Simulation summary

According to TPSS, ordered Ta$_{0.4}$Nb$_{0.6}$N(100) (space group #5) (10.3 Å film) (remark: doubtful: it includes the strain energy of another functional's geometry) has a surface energy per unit area of 3.33 J/m^2. According to GGA-PBEsol, ordered AlP$_{0.75}$As$_{0.25}$ (space group #8) has a ρ of 2.723 g/cm^3, a nearest-neighbor distance averaged over all atoms of 2.376 Å, a lattice constant a of 12.94 Å, a lattice constant b of 3.904 Å, a lattice parameter c of 6.760 Å and an interaxial angle β in the conventional cell of 100.0 °. According to GGA-PBEsol, Rh$_2$CuAl (space group #25) has an electronic DOS in a window of about ±0.4 eV centered on the Fermi energy of 0.855 states/eV per atom. At the DFT-LDA level, the (001) surface of rutile MoO2 (space group P42/mnm) (7.9 Å film) (remark: doubtful: it includes the strain energy of another functional's geometry) shows a surface energy per unit area of 1.19 J/m^2. According to GGA-PBE, Sc2SnGeSb2Te8 (space group C222) has an atomic volume of 32.4 Å3/atom. At the PET-OMat-S (machine-learned potential) level, Co$_2$Pd$_3$PtNi$_2$ (space group #38) shows an atomic volume of 13.3 Å3/atom. According to GGA-PBEsol, Ni (space group Fm-3m) has a DOS at the Fermi level of 1.766 states/eV per atom, an average Fermi velocity of 2.820 10⁵ m/s, a spin polarisation near the Fermi level of -80.56 % and a largest local spin magnetic moment μ$_{spin}$ of 0.668 μ_B. When it is measured, the ordered moment is 0.62 μB (for Ni, neutron scattering). According to GGA-PBEsol, Se substituting for F (site 3 of 3) in Ba2HF3 (space group R3m) (1 in 12) has a cell spin magnetic moment of 1 μ_B and a largest local spin magnetic moment μ$_{spin}$ of 0.312 μ_B. According to PET-MAD-S 1.6 (machine-learned potential), SnGeSi$_4$ (space group #44) (remark: without LO-TO splitting) has an ω$_{max}$(Γ) of 487 cm⁻¹. At the GGA-PBE level, AuAg$_3$(001) (space group #59) (5.0 Å film) shows an electron work function of 4.75 eV. According to MEAM (force field), Mn$_2$CoNi(110) (space group #123) (8.1 Å film) has a surface energy per unit area of 1.09 J/m^2. According to GGA-PBEsol, zinc-blende CdSe(110) (space group #216) (10.8 Å film) has an electron affinity of 4.46 eV. In the lab, CdSe (hexagonal, P63mc) shows an electron affinity of 4.95 eV. According to r2SCAN meta-GGA, MgScAlO$_4$(11$\bar{2}$0) (space group #160) (4.9 Å film) has a surface energy per unit area of 1.56 J/m^2. At the GGA-PBEsol level, LaNdZr$_2$O$_7$ (space group #74) shows a net magnetic moment μ of 0.27 μ_B/atom. At the GGA-PBEsol level, β-MoB(001) (7.7 Å film) shows an electron work function of 4.36 eV. According to AM05, a gallium-for-lead substitution ($\mathrm{Ga_{Pb}}$) (site 1 of 3) in ordered PbS$_{0.2}$Se$_{0.8}$ (space group #12) (1 in 15) (remark: doubtful: it includes the strain energy of another functional's geometry) has a ΔE$_{sub}$ of 0.97 eV.